Simulation summary

C₃Si₂ (space group I4̄m2, tetragonal), ε_[001] = -1.2%, uniaxial by GFN1-xTB (tight binding) → strain-induced change in total energy 1.415 meV per atom, applied uniaxial stress (σ > 0 for tension) -3.738 GPa
ordered Sn₁.₅Ge₀.₅SiN₄ (space group Imm2, orthorhombic), biaxial ε∥ = -0.8%, (010) plane by PBEsol → lattice parameter a 5.928 angstrom, cell length b 6.094 angstrom, cell length c 8.425 angstrom, density ρ 6.514 g/cm^3, nearest-neighbor distance averaged over all atoms 1.940 angstrom, shortest Si–neighbor distance in the first coordination shell 1.855 angstrom
PbSe, sheet by PBE → average two-dimensional elastic modulus E2D 47.70 N/m
LuO₇Si₂Y (space group C2, monoclinic), +1.6% (001) biaxial strain, out-of-plane dimension fixed by PET-OMAD-S (machine-learned potential) → strain-induced change in total energy 5.816 meV per atom, average in-plane stress (tensile positive) 4.419 GPa
In₂MgO₆Ti (space group P4/mmm, tetragonal) by MACE-MPA-0 (machine-learned potential) (remark: without LO-TO splitting) → maximum zone-center phonon frequency (no LO-TO splitting) 749 cm-1
ordered Si₀.₅Ge₀.₁₂₅Sn₀.₃₇₅ (space group P2, monoclinic), biaxial ε∥ = -1%, (001) plane by r²SCAN → mean atomic volume 25.2 Å³/atom
ordered Sc₀.₂₅In₀.₇₅N (space group Cm, monoclinic), biaxial ε∥ = +2.4%, (001) plane by PBE → CBM effective mass 0.12 m_0
NbO₆Pb₂Sb (space group P4/mmm, tetragonal) by PBEsol → mean atomic volume 14.0 Å³/atom
AsIn (space group P4/mmm, tetragonal), constrained to the InSb lattice by PBEsol (remark: doubtful) → average Fermi velocity 10.47 10⁵ m/s
AlN₅Sc₃Y (space group R3m, rhombohedral) by PBE → formation energy per atom -1.61 eV/atom
Lu (space group P63/mmc) by r²SCAN → minimum optical phonon frequency ω_min at the Γ point (imaginary modes negative) 72.47 cm-1
GeSi2 (space group Imm2) by PBEsol → mean atomic volume 21.0 Å³/atom
10H-SZn (space group P6₃mc, hexagonal), ε_[112̄0] = -1%, uniaxial by PBEsol → CBM effective mass 0.17 m_0 [measured: unstrained SZn (phase not stated): electron mass = 0.28 m_e (at Γ)]
In4P3Cl3 (space group P-1), +2% biaxial strain in the (001) plane by optB88-vdW → density of states within about 0.2 eV of the Fermi energy 0.387 states/eV per atom, strain-induced change in total energy 4.095 meV per atom, average in-plane stress (tensile positive) 1.158 GPa
8H-CSi by HSE06@PBE → theoretical energy band gap 2.68 eV [measured: band gap = 2.8 eV (8-layer polytype, optical)]
CaO₆PbZr₂ (space group Pmm2, orthorhombic) by PBEsol → mean atomic volume 14.3 Å³/atom
MnNiSe₂ (space group R3m, rhombohedral), constrained to the MnNiTe₂ lattice by LDA → net magnetic moment μ 0.78 μ_B/atom
Sn4AsF4Cl (space group Cm) by rev-vdW-DF2 → lattice parameter a 9.526 angstrom, cell length b 7.695 angstrom, cell length c 5.804 angstrom, density ρ 5.178 g/cm^3, nearest-neighbor distance averaged over all atoms 2.333 angstrom, lattice parameter β (conventional cell) 94.58 deg
Hf₃O₈Sn (space group P4̄3m, cubic) by SevenNet-l3i5 (machine-learned potential) → formation energy per atom -3.00 eV/atom
CrSb₂ (space group Fdd2, orthorhombic), biaxial ε∥ = -3%, (010) plane by PBE → density of states within about 0.4 eV of the Fermi energy 0.350 states/eV per atom, max. atomic spin moment ms 2.521 μ_B, average in-plane stress (tensile positive) -5.059 GPa [measured: unstrained CrSb2 (orthorhombic marcasite, Pnnm): ordered moment = 1.9 μB (for Cr, neutron diffraction)]
t-Te by PBEsol → second-order elastic constant C44 45.66 GPa, Poisson's ratio (Voigt–Reuss–Hill average) 0.235, aggregate compressional wave velocity VP 3.204 km s⁻¹, polycrystalline shear wave velocity 1.885 km s⁻¹, ΘD (elastic) 195.9 K [measured: C44 = 31.4 GPa (trigonal, adiabatic), Poisson's ratio = 0.33 (hexagonal), longitudinal speed of sound = 2610 m/s, transverse speed of sound = 1.41 km/s (polycrystal, 98% dense, ultrasonic pulse-echo), Debye temperature = 153 K (trigonal)]
Al₂RuTiW (space group I4mm, tetragonal), ε_[100] = -1%, uniaxial by r²SCAN → mean atomic volume 14.7 Å³/atom
MnNi₂Pd (space group I4/mmm, tetragonal) by PBE → net magnetic moment μ 1.26 μ_B/atom
ordered Ba₀.₅Sr₀.₅ZrO₃ (space group Cmcm, orthorhombic) by HSE06@PBE → theoretical smallest direct gap 5.278 eV
N₃Nb₂Ta (space group Amm2, orthorhombic), ε_[100] = -1%, uniaxial by PBE → density of states within about 0.4 eV of the Fermi energy 0.203 states/eV per atom, strain-induced change in total energy 1.887 meV per atom, applied uniaxial stress (σ > 0 for tension) -5.564 GPa
ordered SrZr₀.₅Ti₀.₅O₃ (space group P4/mmm, tetragonal) by r²SCAN → formation energy per atom -3.52 eV/atom
ordered W₀.₅Mo₀.₅SeTe (space group P6̄m2, hexagonal), +1% (0001) biaxial strain, out-of-plane dimension fixed by MACE-MPA-0+D3(BJ) (machine-learned potential) → strain-induced change in total energy 2.446 meV per atom, average in-plane stress (tensile positive) 1.734 GPa
rhombohedral Bi₂Se₃ by PBE+D3(BJ) → mean atomic volume 28.2 Å³/atom [measured: volume = 28.38 Å³/atom (diffraction)]
PtSnReS6 (space group P3m1) by r²SCAN+rVV10 → theoretical energy band gap 0.00 eV
AlLu₂N₃ (space group P3̄m1, trigonal), at a pressure of 3 GPa by SevenNet-l3i5 (machine-learned potential) (remark: without LO-TO splitting) → maximum zone-center phonon frequency (no LO-TO splitting) 701 cm-1
AlZn (space group R3̄m, rhombohedral), constrained to the CdAl lattice by optB88-vdW → minimum optical phonon frequency ω_min at the Γ point (imaginary modes negative) 37.58 cm-1
BaO₉Sr₂Ti₃ (space group P4/mmm, tetragonal), ε_[110] = +3%, uniaxial by PET-OMat-S (machine-learned potential) → mean atomic volume 12.8 Å³/atom